FeSi (Pm-3m): calculated and measured properties

Bulk modulus. Calculations give 227.8 GPa with SevenNet-l3i5 (machine-learned potential), 251.3 GPa with WC, 264.3 GPa with LAK, 260.6 GPa with PBEsol, 273.9 GPa with LDA, 271 GPa with r²SCAN, 348.3 GPa with MACE-MPA-0 (machine-learned potential), 240 GPa with PET-OMAD-S (machine-learned potential) and 238 GPa with PBE. In the lab it is 225 GPa (powder, experimental equation of state to 67 GPa).